First-principles data

Experiment gives unstrained CrPt3 (Cu3Au type, Pm-3m) a saturation moment per atom of 0.545 μB (0 K, ordered state). L12 CrPt3 (Pm-3m) (+3% biaxial strain in the (110) plane, other dimensions held) was studied in BEEF-vdW, where its magnetic moment equals 0.71 μB/atom.
monoclinic K2NiPbO4 (P2/m, No. 10) (AFM, alternating (001) planes) was studied in HISS, where its magnetic moment equals 0.00 μB/atom.
trigonal Ca2MnI6 (P-31m, No. 162) (P = 1 GPa) was studied in rev-vdW-DF2, where its magnetic moment equals 0.56 μB/atom.
Experimentally, MnCo2Ge (Fm-3m) has a saturation moment per atom of 1.245 μB (5 K, SQUID magnetometry). Within DFT (LDA), cubic MnCo2Ge (Fm-3m, No. 225) is found to have a magnetic moment of 1.25 μB/atom.